## AuScS2 (R-3m)
HSE06 results
calculated E_g^dir: 3.12 eV
theoretical density: 5.53 g/cm3
energy above the convex hull of competing phases: 15 meV atom⁻¹

## Cl3SeW (C2/m)
HSE06 results
calculated E_g^dir: 2.46 eV
theoretical density: 4.13 g/cm3
energy above the convex hull of competing phases: -5 meV atom⁻¹

## BaO6PbTe (P312)
HSE06 results
calculated E_g^dir: 3.41 eV

## CuS3Sb (R-3)
HSE06 results
calculated E_g^dir: 0.93 eV

## BaHo2PdO5 (P4/mbm)
HSE06 results
remark: 4f levels left out
calculated E_g^dir: 4.02 eV
calculated fundamental gap including spin–orbit effects: 3.85 eV

## tetragonal AISe
HSE06 results
calculated E_g^dir: 0.93 eV
experiment: band gap = 1.24 eV (chalcopyrite, direct)

## half-Heusler NbRuSb
HSE06 results
calculated E_g^dir: 2.32 eV
theoretical density: 9.13 g/cm3
energy above the convex hull of competing phases: -222 meV atom⁻¹

## SrCrO4 (P21/c)
r2SCANh results
calculated E_g^dir: 4.07 eV
theoretical density: 3.96 g/cm3
energy above the convex hull of competing phases: -141 meV atom⁻¹
experiment: density = 3.895 g/cm³ (monoclinic, 288 K)

## potassium tetraperoxotantalate(V) (K3Ta(O2)4) (I-42m)
HSE06 results
calculated E_g^dir: 5.55 eV
calculated fundamental gap including spin–orbit effects: 5.40 eV
theoretical density: 3.78 g/cm3
energy above the convex hull of competing phases: 117 meV atom⁻¹

## AlCuSSe (I212121)
r2SCAN results
calculated E_g^dir: 1.82 eV

## LiO2Pr (P21/c)
HSE06 results
remark: 4f levels left out
calculated E_g^dir: 5.31 eV

## Ba2P2Se6 (P21/c)
HSE06 results
calculated E_g^dir: 3.22 eV

## BK2LiO3 (C2)
HSE06 results
calculated E_g^dir: 5.54 eV

## strontium metagermanate (SrGeO3) (P-1)
HSE06 results
calculated E_g^dir: 5.11 eV
experiment: SrGeO3 (cubic perovskite, Pm-3m): smallest direct gap = 3.5 eV

## chalcopyrite silver selenogallate (I-42d)
r2SCANh results
calculated E_g^dir: 1.46 eV
calculated fundamental gap including spin–orbit effects: 1.41 eV
theoretical density: 5.62 g/cm3
energy above the convex hull of competing phases: -55 meV atom⁻¹
experiment: band gap = 1.83 eV, band gap = 1.83 eV (polycrystal, 10 K, photoluminescence), density = 5.84 g/cm³ (chalcopyrite, X-ray)

## GeHgK2Te4 (I-42m)
HSE06 results
calculated E_g^dir: 1.31 eV
calculated fundamental gap including spin–orbit effects: 0.92 eV
theoretical density: 5.19 g/cm3
energy above the convex hull of competing phases: 0 meV atom⁻¹